Simulation summary

Task: estimate the TASK result for a (001) film of Sr2PdIn2 (about 11 Å thick (on the ordered crystal's own axes), with Ga for the outermost In).
Answer: density of states within about 0.2 eV of the Fermi level 0.596 states/eV per atom

Task: estimate the r²SCAN result for WNbTa4 (#123).
Answer: density of states within about 0.2 eV of the Fermi level 1.084 states/eV per atom

Q: What does rev-vdW-DF2 give for a 2D sheet of Zr2Hf3S6Te4 (#8) (2-layer)?
A: The density of states within about 0.2 eV of the Fermi level is 0.152 states/eV per atom.

Q: What does WC give for a (110)-oriented film of MoWNbTa (approximately 9 Å thick, with Ru on the outermost Mo sites)?
A: The density of states within about 0.2 eV of the Fermi level is 0.805 states/eV per atom.

Task: estimate the BLYP result for the (001) surface of epsilon-Ti2N (P42/mnm) (4.5 Å film).
Answer: density of states within about 0.2 eV of the Fermi level 0.980 states/eV per atom

Q: What does DFT-LDA give for the (100) surface of MgLaPdSi2 (I-4m2) (12.5 Å film) (remark: doubtful)?
A: The density of states within about 0.2 eV of the Fermi level is 0.366 states/eV per atom.

Q: What does GGA-PBEsol give for the (10-11) surface of Mn3Ga4 (R-3m) (10.6 Å film)?
A: The density of states within about 0.2 eV of the Fermi level is 0.603 states/eV per atom, the spin polarisation near the Fermi level is -41.35 % and the largest spin moment on one atom is 3.376 μB.

Q: What does r²SCAN give for a (110) film of Ti3V (about 11 Å thick) (remark: doubtful: the average over energy may be far from the value at the Fermi level itself, and can even change the other way)?
A: The density of states within about 0.2 eV of the Fermi level is 1.261 states/eV per atom.

Q: What does r²SCAN give for the (11-20) surface of Ir3Ni (P-6m2) (5.4 Å film)?
A: The density of states within about 0.2 eV of the Fermi level is 1.310 states/eV per atom, the spin polarisation near the Fermi level is -12.61 % and the largest spin moment on one atom is 0.834 μB.

Q: What does GGA-PBEsol give for the (0001) face of In3Ti3Sc (#176) (film thickness 4.7 Å)?
A: The density of states within about 0.2 eV of the Fermi level is 1.524 states/eV per atom.

Task: estimate the r²SCAN result for a (110)-oriented film of CoNbTi2 (roughly 8 angstroms thick, using the ordered phase's crystallographic axes).
Answer: density of states within about 0.2 eV of the Fermi level 0.953 states/eV per atom

Q: What does HSEsol give for the (110) face of Rh2ZrSc (#225) (film thickness 11.4 Å)?
A: The density of states within about 0.2 eV of the Fermi level is 0.382 states/eV per atom.

Task: estimate the r²SCAN result for the (010) surface of Ni7Al3 (C2/m) (5.4 Å film).
Answer: density of states within about 0.2 eV of the Fermi level 0.867 states/eV per atom

Task: estimate the PBEsol+U result for Rh2DySi2 (#139).
Answer: density of states within about 0.2 eV of the Fermi level 1.153 states/eV per atom, spin polarisation near the Fermi level -65.66 % and largest spin moment on one atom 4.508 μB
Measurements on it find an ordered moment of 9.9 μB (for Dy, give or take 1, below 52 K, by neutron diffraction, on a powder).

Task: estimate the HSE result for the (001) face of MoNb2Ti4 (#2) (film thickness 12.1 Å).
Answer: density of states within about 0.2 eV of the Fermi level 0.956 states/eV per atom

Q: What does HSE give for Al4CoTi (#38)?
A: The density of states within about 0.2 eV of the Fermi level is 0.409 states/eV per atom.

Task: estimate the GGA-PBEsol result for the (11-20) face of Cu2NiCo (#160) (film thickness 6.2 Å).
Answer: density of states within about 0.2 eV of the Fermi level 0.912 states/eV per atom, spin polarisation near the Fermi level -66.45 % and largest spin moment on one atom 1.879 μB

Q: What does r2SCAN+rVV10 give for the (100) face of Nb4Ti (#12) (film thickness 13.4 Å)?
A: The density of states within about 0.2 eV of the Fermi level is 1.269 states/eV per atom.

Task: estimate the HISS result for a (100)-oriented film of Al3Au3La (roughly 9 angstroms thick, using the ordered phase's crystallographic axes).
Answer: density of states within about 0.2 eV of the Fermi level 0.345 states/eV per atom

Task: estimate the GGA-PBEsol result for the (001) surface of Zr2RhNi6 (C2/m) (12.0 Å film).
Answer: density of states within about 0.2 eV of the Fermi level 1.205 states/eV per atom

Task: estimate the HSE12 result for the (10-10) surface of Nb2RhAl3 (P63/mmc) (4.5 Å film).
Answer: density of states within about 0.2 eV of the Fermi level 0.632 states/eV per atom

Task: estimate the GGA-PBEsol result for a (110)-oriented film of ZnAu2Hf (approximately 9 Å thick, with Mn on the outermost Hf sites).
Answer: density of states within about 0.2 eV of the Fermi level 0.469 states/eV per atom, spin polarisation near the Fermi level -13.85 % and largest spin moment on one atom 4.198 μB

Q: What does GGA-PBEsol give for RhCo4 (R-3m)?
A: The density of states within about 0.2 eV of the Fermi level is 1.265 states/eV per atom, the spin polarisation near the Fermi level is -39.96 % and the largest spin moment on one atom is 1.778 μB.

Q: What does DFT-LDA give for a (100)-oriented film of ZrMgSb (around 11 Å in thickness, indices relative to the ordered structure's axes, outermost Mg exchanged for In)?
A: The density of states within about 0.2 eV of the Fermi level is 0.577 states/eV per atom.